DFT results

PtF4 (Fdd2), (100) surface, 13.9 Å film; PBEsol; EA: 7.65 eV
ordered GaSe0.5S0.5, nanosheet; r2SCAN (remark: doubtful); EA: 3.50 eV
rhombohedral NaBiS2 (sodium bismuth sulfide) (R-3m, no. 166), (11-20) surface plane, 4.1 Å thick film; PBE+D3(BJ); EA: 2.35 eV
trigonal Br3Cs2Na(11-20) surface (P-3m1, no. 164), 4.7 Å thick film; HSE06@PBE; EA: 1.33 eV
rhombohedral ordered Cd0.5Zn0.5O(11-20) surface (R3m, no. 160), 10.1 Å thick film; PBE+D3(BJ); EA: 4.73 eV
wurtzite boron nitride(11-20) surface, 8.9 Å thick film; PBEsol; EA: 2.91 eV; vs measured: BN (cubic, F-43m): electron affinity = -0.3 eV
indium antimonide-I(110) surface, 6.9 Å thick film; LAK; EA: 4.27 eV; vs measured: electron affinity = 4.59 eV (single crystal, (110) face, photoelectric threshold minus gap)
AlN (aluminum nitride), (110) slab, ≈11 Å thick, Al → B substitution at the outermost Al sites; r2SCAN; EA: 4.97 eV
GaP (R-3m), (11-20) surface, 3.9 Å film; PBE0@PBE; EA: 3.72 eV; vs measured: GaP (F-43m): electron affinity = 3.8 eV
ordered ZrSTe0.5Se0.5, nanosheet; HSE06; EA: 4.78 eV
Si3N4 (silicon nitride), (0001) slab, film thickness ~7 Å; r2SCAN; EA: 3.64 eV
InAl2P2As (Imm2), (100) surface, 8.0 Å film; PBEsol; EA: 4.21 eV
MoSeTe (P-3m1), sheet, 1 layer; HSE06@PBE (remark: doubtful); EA: 3.06 eV
HfO2, (100) film, about 8 Å thick, with Se for the outermost O; HSE06@PBE; EA: 4.39 eV
monoclinic GaInS3(110) surface (C2/m, no. 12), 11.0 Å thick film; r²SCAN+rVV10; EA: 5.28 eV
MgTiO3 (magnesium titanate), (0001) slab, film thickness ~9 Å; PBE; EA: 2.21 eV
GaVC2 (P63mc), (10-10) surface, 5.7 Å film; PBE; EA: 4.65 eV
rhombohedral ordered AlAs0.5Sb0.5(11-20) surface (R3m, no. 160), 10.6 Å thick film; HSE06; EA: 4.26 eV
Ti2C (Fd-3m), (001) surface, 4.3 Å film; PBEsol; EA: 3.84 eV
WMoO6 (Pmn21), sheet, 2 layers; PBE; EA: 7.01 eV
hexagonal indium nitride(11-20) surface, 5.4 Å thick film; PBEsol; EA: 4.91 eV; vs measured: InN (P63mc): electron affinity = 5.8 eV
anhydrite (calcium sulfate) (Cmcm, no. 63), (100) surface plane, 7.0 Å thick film; r2SCAN; EA: 1.34 eV
PbFCl-type yttrium oxychloride(100) surface, 3.9 Å thick film; PBE; EA: 2.28 eV
cesium tin(IV) iodide double perovskite(111) surface, 20.9 Å thick film; PBE; EA: 5.30 eV
cubic sodium thiophosphate(001) surface, 17.3 Å thick film; HSE06@PBE; EA: 2.99 eV
Al3SSe2, nanosheet; PBE; EA: 3.90 eV
trigonal As2GaIn2Sb(11-20) surface (P3m1, no. 156), 8.6 Å thick film; WC; EA: 3.81 eV
trirutile magnesium tantalate(001) surface, 18.4 Å thick film; PBE; EA: 4.86 eV
orthorhombic zinc germanium nitride(010) surface, 6.5 Å thick film; HSE06@PBE; EA: 4.14 eV
rhombohedral ordered In0.25Ga0.25Al0.5Sb(11-20) surface (R3m, no. 160), 8.8 Å thick film; PBEsol; EA: 4.08 eV
monoclinic ordered GeS0.5Se0.5 (P2_1/m, no. 11), nanosheet, thickness of 2 layers; rev-vdW-DF2; EA: 3.67 eV
rhombohedral BGaSb2(11-20) surface (R3m, no. 160), 4.0 Å thick film; PBEsol; EA: 4.16 eV